Calculated properties

At the r2SCAN+D3(BJ) level, a 2D slab of orthorhombic MoSSe (space group Pnma, no. 62) (4 layers) shows an ionization potential (IP) of 5.3 eV.

At the PBEsol level, a (111)-oriented surface of cubic dicalcium silicide (4.1 Å film) shows an ionization potential (IP) of 2.8 eV.

According to PBEsol, the (001) surface of LiInO2 (space group I41/amd) (9.3 Å film) has an ionization potential (IP) of 5.3 eV.

At the rVV10 level, a sheet of MoSeTe (space group P63mc) (2 layers) (remark: doubtful) shows an ionization potential (IP) of 4.3 eV.

According to HSE06, the (11-20) surface of AgScS2 (space group R3m) (3.8 Å film) has an ionization potential (IP) of 6.5 eV.

According to LDA, a (010)-oriented surface of monoclinic GeSi$_{2}$N$_{4}$ (space group P2$_{1}$/m, no. 11) (5.9 Å film) has an ionization potential (IP) of 6.4 eV.

At the PBEsol level, the (010) surface of HfZrO4 (space group Pmmn) (5.4 Å film) shows an ionization potential (IP) of 4.9 eV.

According to HSE06, a (010)-oriented surface of orthorhombic AlIn$_{2}$As$_{2}$Sb (space group Imm2, no. 44) (8.7 Å film) has an ionization potential (IP) of 5.1 eV.

According to r2SCAN, the (001) surface of beta-Ag2Te (space group P21/c) (11.4 Å film) has an ionization potential (IP) of 4.3 eV.

At the PBE level, a (11$\bar{2}$0)-oriented surface of hexagonal ScP (scandium phosphide) (space group P6$_{3}$/mmc, no. 194) (3.7 Å film) shows an ionization potential (IP) of 5.1 eV.

According to PBE+D3(BJ), a sheet of CdI2 (space group R-3m) (1 layer) has an ionization potential (IP) of 6.3 eV.

At the r2SCAN level, the (100) surface of Sr2HfSnO6 (space group I4/m) (5.8 Å film) shows an ionization potential (IP) of 5.6 eV.

At the optB88-vdW level, a 2D slab of monoclinic SnSSe (space group P2/m, no. 10) (2 layers) shows an ionization potential (IP) of 6.3 eV.

At the optB88-vdW level, a (11$\bar{2}$0)-oriented surface of trigonal ZnHgSSe (space group P3m1, no. 156) (6.1 Å film) shows an ionization potential (IP) of 6.1 eV.

At the LDA level, a 2D slab of trigonal Pd$_{3}$P$_{2}$S$_{8}$ (palladium thiophosphate) (space group P$\bar{3}$m1, no. 164) (1 layer) shows an ionization potential (IP) of 6.4 eV.

At the HSE06@PBE level, a sheet of HfZrSSe3 (space group Pm) (1 layer) shows an ionization potential (IP) of 6.1 eV.

According to PBEsol, the (11-20) surface of SrCd2Sb2 (space group P-3m1) (7.1 Å film) has an ionization potential (IP) of 4.0 eV.

According to RPBE, a (100)-oriented surface of tetragonal SnGeO$_{4}$ (space group I$\bar{4}$m2, no. 119) (7.8 Å film) has an ionization potential (IP) of 6.5 eV.

According to HSE06, the (110) surface of CsCl-type RbBr (space group Pm-3m) (8.6 Å film) has an ionization potential (IP) of 5.9 eV.

When WS2 (R3m) is measured, the ionisation energy is 5.74 eV (film, 1 layer). At the HSE06@PBE level, a 2D slab of 3R-tungsten disulfide (space group R3m, no. 160) (3 layers) (remark: doubtful) shows an ionization potential (IP) of 5.4 eV.

At the revPBE+D3(BJ) level, a (100)-oriented surface of orthorhombic Al$_{3}$P$_{2}$As (space group Imm2, no. 44) (3.9 Å film) shows an ionization potential (IP) of 5.7 eV.

At the r2SCAN level, the (010) surface of LiBO2 (space group P21/c) (8.7 Å film) shows an ionization potential (IP) of 6.7 eV.

According to PBEsol, a (11$\bar{2}$0)-oriented surface of trigonal Ga$_{3}$As$_{2}$Sb (space group P3m1, no. 156) (4.1 Å film) has an ionization potential (IP) of 5.1 eV.

In experiments on AlN (P63mc), the ionisation energy is 9.5 eV (air-exposed epitaxial film, unchanged after sputter and anneal, synchrotron ARUPS). According to RPBE, a (110)-oriented surface of 3C-aluminum nitride (15.5 Å film) has an ionization potential (IP) of 5.5 eV.

At the LDA level, a 2D slab of tetragonal CdCl$_{2}$ (cadmium chloride) (space group P$\bar{4}$m2, no. 115) (3 layers) shows an ionization potential (IP) of 7.6 eV.

At the PBEsol level, a (010)-oriented surface of orthorhombic Ge$_{3}$Si (space group Imm2, no. 44) (19.6 Å film, hydrogen-capped) shows an ionization potential (IP) of 4.1 eV.

According to PBEsol, a (11$\bar{2}$0)-oriented surface of rhombohedral GeSnSSe (space group R3m, no. 160) (8.0 Å film) has an ionization potential (IP) of 4.7 eV.

According to PBE0@PBE, the (010) surface of LaYO3 (space group P21/m) (5.6 Å film) has an ionization potential (IP) of 5.4 eV.

At the LDA level, a (11$\bar{2}$0)-oriented surface of trigonal GeSi$_{3}$ (space group P3m1, no. 156) (5.8 Å film, hydrogen-capped) shows an ionization potential (IP) of 5.3 eV.

At the PBEsol level, a 2D slab of CdGeBr$_{4}$Cl$_{2}$ shows an ionization potential (IP) of 7.1 eV.

At the PBEsol level, a (110)-oriented surface of B1 lead selenide (17.4 Å film) shows an ionization potential (IP) of 4.6 eV.

At the PBE level, a (0001)-oriented surface of alpha-quartz germanium dioxide (space group P3$_{1}$21, no. 152) (7.7 Å film) shows an ionization potential (IP) of 8.2 eV.